Computed values

hcp Mg (P63/mmc), neutral N interstitial, 36-atom cell by r2SCAN meta-GGA -> density of electronic states g(E) within roughly 0.4 eV on either side of the Fermi level 0.355 states/eV per atom
VSe2 (P-3m1), Sb substituting for Se, under +1.5% of biaxial strain in the (0001) plane, 1 in 16 by PBE+D3(BJ) -> density of electronic states g(E) within roughly 0.4 eV on either side of the Fermi level 0.663 states/eV per atom, spin polarization near the Fermi level 0.84 %, maximum site-projected spin moment 0.912 μB
B2 RuTi(110) surface, 10.9 Å thick film by r2SCAN meta-GGA (remark: doubtful: it includes the strain energy of another functional's geometry) -> γ_surf 2.83 J/m²
monoclinic indium gallium telluride InGaTe2 (Pm, monoclinic) by PBEsol+D3(BJ) -> density of electronic states g(E) within roughly 0.4 eV on either side of the Fermi level 0.407 states/eV per atom
cubic aluminum indium nitride AlIn3N4 (Pm-3m, cubic) by GGA-PBE -> mass density 7.343 g/cm3, mean nearest-neighbour distance 2.295 Å, unit-cell edge length a 4.589 Å, mean separation ⟨d⟩ between aluminum and its 6 closest neighbors 2.295 Å, mean separation ⟨d⟩ between indium and its 6 closest neighbors 2.295 Å
tetragonal C5Si4Sn (I-4m2, tetragonal), As atom occupying a C lattice site (site 3 of 3), 1-in-25 replacement by r2SCAN meta-GGA -> unit-cell edge length a 3.195 Å, unit-cell edge length c 22.83 Å, mean dopant–neighbour distance over the 4 closest atoms 2.240 Å, relative variation of the volume per atom 2.774 %
C, P substituting for C in a sheet, 1 in 32 by RPBE (remark: doubtful: it includes the strain energy of another functional's geometry) -> substitution energy E_sub 2.93 eV
monoclinic palladium platinum telluride PdPtTe2(001) surface (C2/m, monoclinic), 13.6 Å thick film by GGA-PBE -> work function Φ 4.82 eV
Ta2O5 (Cm) by r2SCAN meta-GGA -> mean separation ⟨d⟩ between tantalum and its 5 closest neighbors 1.980 Å
t-O2Zr(100) surface, 10.8 Å thick film by LAK (remark: doubtful: it includes the strain energy of another functional's geometry) -> γ_surf 1.29 J/m² [experiment: O2Zr (tetragonal, P42/nmc): mean surface energy 0.9 J/m² (nanostructure, surface enthalpy, nanocrystalline samples, area from XRD crystallite size, oxide melt solution calorimetry)]
TaGe2 (P6222) by rVV10 (remark: doubtful: it includes the strain energy of another functional's geometry) -> ΔHf -0.05 eV/atom
trigonal SSe3Sn2 (P3m1, trigonal), neutral S on the Se site (site 1 of 3), 24-atom cell, μi = μi(pure element) by PBE+D3(BJ) -> E_form -0.25 eV
trigonal cadmium telluride CdTe (P3m1, trigonal) by GGA-PBEsol -> unit-cell edge length a 4.585 Å, unit-cell edge length c 7.520 Å
tetragonal Br4Cs2I2Pd (I4/mmm, tetragonal) by rev-vdW-DF2 -> ΔHf -1.30 eV/atom
rock-salt LuN(001) surface, 7.1 Å thick film by GGA-PBE -> ionisation energy 3.26 eV
orthorhombic intermetallic Ti2NbAl5 (Pmm2, orthorhombic), neutral vacant Al site (site 3 of 5), 32-atom supercell at -3% (100) epitaxial strain ({100} in tetragonal indexing), pure-element chemical potentials by MACE-MPA-0 (machine-learned potential) -> E_form 1.47 eV
rhombohedral lanthanum scandium aluminum oxide La2ScAlO6(11-20) surface (R-3, rhombohedral), 5.6 Å thick film by GGA-PBE -> electron affinity χ 2.04 eV
GaP (I-4m2), neutral P interstitial, under +1.2% of biaxial strain in the (001) plane, 32-atom cell, P-rich by GGA-PBE -> E_form 3.67 eV
trigonal AlBNP (P3m1, trigonal) by PET-OMat-S (machine-learned potential) -> cell volume per atom 11.6 Å³/atom
orthorhombic hafnium palladium silicide HfPdSi (Pnma, orthorhombic) by GGA-PBEsol -> ΔHf -1.02 eV/atom
cubic vanadium cobalt silicide VCo2Si (Fm-3m, cubic) by GGA-PBE -> unit-cell edge length a 5.670 Å, mass density 7.176 g/cm3, mean nearest-neighbour distance 2.455 Å, shortest interatomic distance d_min 2.455 Å [experiment: a = 5.659 Å]
trigonal manganese iron telluride MnFeTe2(11-20) surface (P-3m1, trigonal), 4.1 Å thick film by GGA-PBE (remark: doubtful) -> density of electronic states g(E) within roughly 0.2 eV on either side of the Fermi level 0.987 states/eV per atom, spin polarization near the Fermi level -6.78 %
monoclinic rubidium gold iodide RbAuI3(100) surface (C2/m, monoclinic), 11.7 Å thick film by optB88-vdW -> γ_surf 0.24 J/m²
tetragonal intermetallic FeCoNi (I4mm, tetragonal), Zn atom occupying a Fe lattice site, 1-in-9 replacement by GGA-PBE -> density of electronic states g(E) within roughly 0.4 eV on either side of the Fermi level 1.059 states/eV per atom, spin polarization near the Fermi level -61.33 %, total spin magnetic moment of the cell 41.13 μB, maximum site-projected spin moment 2.605 μB